[MACE-MPA-0 (machine-learned potential)] MnFePdNi5 in Amm2: cell volume per atom = 12.0 Å3/atom
[PBE+D3] Li2SrGeS4 in I-42m, +0.8% biaxial strain in the (001) plane: cell volume per atom = 21.2 Å3/atom; vs observed: unstrained Li2SrGeS4 (I-42m): volume 20.73 Å³/atom (293 K, diffraction)
[PBEsol] L10 FePd, at 10 GPa: cell volume per atom = 12.6 Å3/atom
[PBE] Ti2Mo2CN in I-4m2, No. 119, +1.2% biaxial strain in the (100) plane: cell volume per atom = 13.0 Å3/atom
[PET-OMat-S (machine-learned potential)] Si3C2Sn in P3m1, No. 156, -1.2% biaxial strain in the (0001) plane: cell volume per atom = 15.6 Å3/atom
[AM05] hcp Cd: cell volume per atom = 21.2 Å3/atom; vs observed: volume 21.59 Å³/atom (diffraction)
[PBEsol] YbAl2Sb2 in P-3m1, No. 164: cell volume per atom = 24.9 Å3/atom
[PBEsol] Y2MnCoO6 in P-6m2 (remark: not the ground state): cell volume per atom = 12.0 Å3/atom
[PBE] Tl2InSbS4 in P-42c, No. 112: cell volume per atom = 30.2 Å3/atom
[rigid-ion Morse (force field)] MgZn3GeO6 in R3m, No. 160: cell volume per atom = 11.1 Å3/atom
[GFN1-xTB (tight binding)] RuCo2NiSi8 in Cmmm, No. 65, +1% biaxial strain in the (001) plane (remark: doubtful: it relaxed to a cell whose proportions differ from the given one's by over 8%): cell volume per atom = 14.9 Å3/atom
[SevenNet-0 (machine-learned potential)] GeSi3 in P3m1, No. 156, -1% biaxial strain in the (10-10) plane: cell volume per atom = 21.0 Å3/atom
[r2SCAN] wurtzite SiGe in P6_3mc, No. 186: cell volume per atom = 21.4 Å3/atom
[LDA] Cd5HgS2Se4 in P3m1, +2.4% biaxial strain in the (0001) plane: cell volume per atom = 27.0 Å3/atom
[PBE+D3] AlPS2Te2 in C2, No. 5, +3% biaxial strain in the (001) plane: cell volume per atom = 31.0 Å3/atom
[PET-OMAD-S (machine-learned potential)] GaAlNP in Pmm2, No. 25, +0.75% uniaxial strain along [100]: cell volume per atom = 15.1 Å3/atom
[PET-MAD-S 1.6 (machine-learned potential)] ScTaO4 in P21, -0.5% uniaxial strain along [100]: cell volume per atom = 10.9 Å3/atom
[PET-OMAD-S (machine-learned potential)] ScGa2AlO6 in R3, -1.2% uniaxial strain along [0001]: cell volume per atom = 9.8 Å3/atom
[r2SCAN] HfZr2MoN4 in Pmm2, No. 25: cell volume per atom = 11.5 Å3/atom
[PBE] WMoN2 in P-3m1, No. 164, at 8 GPa: cell volume per atom = 9.9 Å3/atom
[PBE] In3Cu5O4 in C2/m: cell volume per atom = 17.7 Å3/atom
[r2SCAN] WP in P-6m2, No. 187: cell volume per atom = 14.5 Å3/atom; vs observed: WP (Pnma): volume 14.39 Å³/atom (diffraction)
[LDA] W3MoS2Se6 in Pm, +3% uniaxial strain along [010]: cell volume per atom = 19.5 Å3/atom
[PBE] Zn2SnSiO6 in R3, No. 146: cell volume per atom = 10.7 Å3/atom
[SevenNet-l3i5 (machine-learned potential)] Ta3SbS10 in P4mm, No. 99: cell volume per atom = 39.9 Å3/atom
[rigid-ion Morse (force field)] GeTiO4 in P6_3mc, No. 186: cell volume per atom = 22.0 Å3/atom
[PBE] SrCaNb2O6 in P4/mmm, No. 123: cell volume per atom = 13.2 Å3/atom
[PBEsol] ZrTiO4 in P-4m2, at 8 GPa: cell volume per atom = 10.0 Å3/atom
[r2SCAN+rVV10] alpha-PbO2-type SnO2: cell volume per atom = 11.8 Å3/atom; vs observed: SnO2 (P42/mnm): volume 11.97 Å³/atom (diffraction)
[PET-OMat-S (machine-learned potential)] Mn3Ni3AsP2 in P-62m, No. 189 (remark: not the ground state): cell volume per atom = 12.1 Å3/atom
[PET-OMAD-S (machine-learned potential)] ZnCuRh4O8 in F-43m, No. 216, -2.4% biaxial strain in the (111) plane: cell volume per atom = 10.7 Å3/atom
[PET-OMAD-S (machine-learned potential)] HfNbN2 in C2/m: cell volume per atom = 11.3 Å3/atom